Simulation summary

[GGA-PBEsol] ordered Hg₀.₂₅Zn₀.₇₅S in P-4m2, no. 115, substitutional P on the S site (PS) (next to 4 Zn), under +1.2% of biaxial strain in the (001) plane (on the ordered crystal's own axes), 1 in 16: lattice parameter along the a axis = 3.903 angstrom, unit-cell edge length c = 10.95 angstrom, average bond length at the dopant site (4 nearest neighbors) = 2.311 angstrom, ΔV/V (per-atom volumes) = 0.396 %
[GGA-PBEsol] In₂Ga₂P₃As in Pmm2, no. 25: lattice parameter along the a axis = 4.022 angstrom, unit-cell edge length b = 8.074 angstrom, unit-cell edge length c = 5.734 angstrom
[GGA-PBE] Ga2AlAs3 in Cm: lattice parameter along the a axis = 7.047 angstrom, unit-cell edge length b = 12.21 angstrom, unit-cell edge length c = 4.071 angstrom
[PBE+D3(BJ)] ZrCl₄ in P-1, no. 2, substitutional S on the Cl site (SCl) (2-fold site), 1 in 24: lattice parameter along the a axis = 6.218 angstrom, unit-cell edge length b = 6.344 angstrom, unit-cell edge length c = 7.362 angstrom, average bond length at the dopant site (2 nearest neighbors) = 2.604 angstrom, ΔV/V (per-atom volumes) = -0.355 %
[LDA] TaNbO₅ in Pmn2₁, no. 31, substitutional N on the O site (NO) (next to 2 Ta), 10% N: lattice parameter along the a axis = 3.816 angstrom, unit-cell edge length b = 3.880 angstrom, unit-cell edge length c = 12.94 angstrom, average bond length at the dopant site (2 nearest neighbors) = 1.965 angstrom, ΔV/V (per-atom volumes) = 0.739 %
[LDA] Mn₂HfTiO₆ in R3, no. 146, substitutional Nb on the Hf site (NbHf), 1 in 4: lattice parameter along the a axis = 5.109 angstrom, unit-cell edge length c = 13.94 angstrom, average bond length at the dopant site (6 nearest neighbors) = 2.029 angstrom, ΔV/V (per-atom volumes) = -0.793 %
[GGA-PBEsol] Sc4In3N7 in P-1, Se substituting for N (next to 3 In and 3 Sc), 1 in 14: lattice parameter along the a axis = 3.284 angstrom, unit-cell edge length b = 7.311 angstrom, unit-cell edge length c = 8.026 angstrom, average bond length at the dopant site (6 nearest neighbors) = 2.540 angstrom, ΔV/V (per-atom volumes) = 5.338 %
[GGA-PBEsol] In₄Ga₃AlN₈ in Cm, no. 8: lattice parameter along the a axis = 12.33 angstrom, unit-cell edge length b = 3.336 angstrom, unit-cell edge length c = 11.62 angstrom
[GGA-PBEsol] MoTe₂, atomically thin sheet: lattice parameter along the a axis = 3.492 angstrom, thickness t measured between outermost atomic centres = 3.607 angstrom
[GGA-PBE] Ti₂IrNiGe₂ in Pmn2₁, no. 31: lattice parameter along the a axis = 3.853 angstrom, unit-cell edge length b = 6.314 angstrom, unit-cell edge length c = 7.328 angstrom, mass density = 9.162 g cm⁻³, avg. NN distance rNN = 2.502 angstrom, shortest interatomic contact = 2.413 angstrom
[GGA-PBEsol] Cd₂HgS₃ in Imm2, no. 44, substitutional In on the Cd site (InCd), under -0.75% of biaxial strain in the (001) plane, 1 in 10: lattice parameter along the a axis = 4.104 angstrom, unit-cell edge length b = 12.30 angstrom, unit-cell edge length c = 5.954 angstrom, average bond length at the dopant site (4 nearest neighbors) = 2.501 angstrom, ΔV/V (per-atom volumes) = 0.917 %
[GGA-PBE] Sn₂GeSeTe₂ in P3m1, no. 156: lattice parameter along the a axis = 4.327 angstrom, unit-cell edge length c = 11.03 angstrom
[r²SCAN] LaY₂AlO₆ in R3, no. 146, substitutional Bi on the Y site (BiY) (site 1 of 2), 1 in 6: lattice parameter along the a axis = 5.675 angstrom, unit-cell edge length c = 14.67 angstrom, average bond length at the dopant site (6 nearest neighbors) = 2.371 angstrom, ΔV/V (per-atom volumes) = 0.691 %
[r²SCAN] Rb₂Pd₃Se₄ in Fddd, no. 70, substitutional Fe on the Pd site (FePd) (site 2 of 2), 1 in 12: lattice parameter along the a axis = 6.412 angstrom, unit-cell edge length b = 11.07 angstrom, unit-cell edge length c = 27.65 angstrom, average bond length at the dopant site (4 nearest neighbors) = 2.392 angstrom, ΔV/V (per-atom volumes) = -0.594 %
[GGA-PBE] ordered Ge₀.₂₅Si₀.₇₅O₂ in P2/m, no. 10, substitutional B on the Si site (BSi) (site 1 of 2), 16.7% B: lattice parameter along the a axis = 4.305 angstrom, unit-cell edge length b = 2.746 angstrom, unit-cell edge length c = 8.715 angstrom, average bond length at the dopant site (6 nearest neighbors) = 1.960 angstrom, ΔV/V (per-atom volumes) = 1.566 %
[GGA-PBEsol] ordered Ga₀.₆In₀.₄Sb in R3m, no. 160: lattice parameter along the a axis = 4.440 angstrom, unit-cell edge length c = 54.41 angstrom
[LDA] WO₂ in Fddd, no. 70: lattice parameter along the a axis = 5.573 angstrom, unit-cell edge length b = 5.579 angstrom, unit-cell edge length c = 8.113 angstrom, mass density = 11.37 g cm⁻³, avg. NN distance rNN = 1.972 angstrom, average distance d_avg from W to the 6 nearest atoms = 2.010 angstrom [measured: WO2 (δ, P21/c): density = 10.82 g/cm³ (theoretical (X-ray) density)]
[GGA-PBEsol] face-centered cubic Ag: lattice parameter along the a axis = 4.051 angstrom [measured: a = 4.09 Å (fcc, in calcined multiphase oxide composite powder, XRD Rietveld refinement)]
[rev-vdW-DF2] Sn2MgO3 in Cmme: lattice parameter along the a axis = 5.495 angstrom, unit-cell edge length b = 16.41 angstrom, unit-cell edge length c = 4.811 angstrom, mass density = 4.742 g cm⁻³, avg. NN distance rNN = 2.115 angstrom, mean interlayer distance = 4.811 angstrom
[PBE+D3(BJ)] P-AuBr: lattice parameter along the a axis = 4.203 angstrom, unit-cell edge length c = 12.37 angstrom [measured: a = 4.296, c = 12.146 Å (diffraction)]
[GGA-PBEsol] Hf₂SnS₆, atomically thin sheet: lattice parameter along the a axis = 3.604 angstrom, unit-cell edge length b = 18.88 angstrom, avg. NN distance rNN = 2.508 angstrom, thickness t measured between outermost atomic centres = 3.120 angstrom, average distance d_avg from S to the 3 nearest atoms = 2.547 angstrom
[GGA-PBEsol] Ni₂AsBi in P-6m2, no. 187, substitutional Pb on the Bi site (PbBi), 1 in 8: lattice parameter along the a axis = 3.796 angstrom, unit-cell edge length c = 5.244 angstrom, average bond length at the dopant site (6 nearest neighbors) = 2.623 angstrom, ΔV/V (per-atom volumes) = -0.288 %
[GGA-PBEsol] TiPtSi₂ in P2₁/m, no. 11: lattice parameter along the a axis = 5.549 angstrom, unit-cell edge length b = 3.699 angstrom, unit-cell edge length c = 5.959 angstrom, mass density = 8.123 g cm⁻³, avg. NN distance rNN = 2.461 angstrom, conventional-cell β = 90.85 deg
[GGA-PBEsol] orthorhombic InS: lattice parameter along the a axis = 4.364 angstrom, unit-cell edge length b = 10.70 angstrom, unit-cell edge length c = 3.955 angstrom, mass density = 5.286 g cm⁻³, avg. NN distance rNN = 2.519 angstrom, shortest interatomic contact = 2.519 angstrom [measured: a = 4.443, b = 10.642, c = 3.94 Å (diffraction, on the paper's own axes), density = 5.18 g/cm³]
[LDA] ordered AlAs₀.₅Sb₀.₅ in R3m, no. 160, substitutional Zn on the Al site (ZnAl) (next to 1 As and 3 Sb), under +1.5% of biaxial strain in the (0001) plane ({111} on the underlying cubic axes), 1 in 14: lattice parameter along the a axis = 4.225 angstrom, unit-cell edge length c = 20.34 angstrom, average bond length at the dopant site (4 nearest neighbors) = 2.536 angstrom, ΔV/V (per-atom volumes) = 0.321 %
[GGA-PBEsol] CdTe in R3m, no. 160, substitutional Cl on the Te site (ClTe), under +1% of biaxial strain in the (111) plane, 12.5% Cl: lattice parameter along the a axis = 4.621 angstrom, unit-cell edge length c = 11.16 angstrom, average bond length at the dopant site (4 nearest neighbors) = 2.802 angstrom, ΔV/V (per-atom volumes) = -0.230 %
[r²SCAN] ordered Hf₀.₄Ti₀.₆N in I4/mmm, no. 139, substitutional C on the N site (CN) (next to 1 Hf and 5 Ti), 1 in 25: lattice parameter along the a axis = 3.099 angstrom, unit-cell edge length c = 21.86 angstrom, average bond length at the dopant site (6 nearest neighbors) = 2.132 angstrom, ΔV/V (per-atom volumes) = 0.292 %
[GGA-PBEsol] ordered CdTe₀.₅Se₀.₅ in C222, no. 21, under -3.6% of biaxial strain in the (110) plane ({100} on the underlying cubic axes): lattice parameter along the a axis = 6.077 angstrom, unit-cell edge length b = 6.595 angstrom, unit-cell edge length c = 6.043 angstrom
[r²SCAN] CrSiTe₃, atomically thin sheet: lattice parameter along the a axis = 6.825 angstrom, thickness t measured between outermost atomic centres = 3.460 angstrom
[GGA-PBEsol] ordered Ge₀.₄Si₀.₆ in Cm, no. 8, substitutional P on the Si site (PSi) (site 4 of 6), 1 in 18: lattice parameter along the a axis = 12.91 angstrom, unit-cell edge length b = 3.921 angstrom, unit-cell edge length c = 9.529 angstrom, average bond length at the dopant site (4 nearest neighbors) = 2.370 angstrom, ΔV/V (per-atom volumes) = -0.703 %
[GGA-PBEsol] Sr₂TiTaO₆ in P4/mmm, no. 123: lattice parameter along the a axis = 3.967 angstrom, unit-cell edge length c = 7.937 angstrom, mass density = 6.647 g cm⁻³, avg. NN distance rNN = 2.126 angstrom, average distance d_avg from Ta to the 6 nearest atoms = 1.984 angstrom
[GGA-PBE] YGaAl₂N₄ in P3m1, no. 156: lattice parameter along the a axis = 3.294 angstrom, unit-cell edge length c = 10.81 angstrom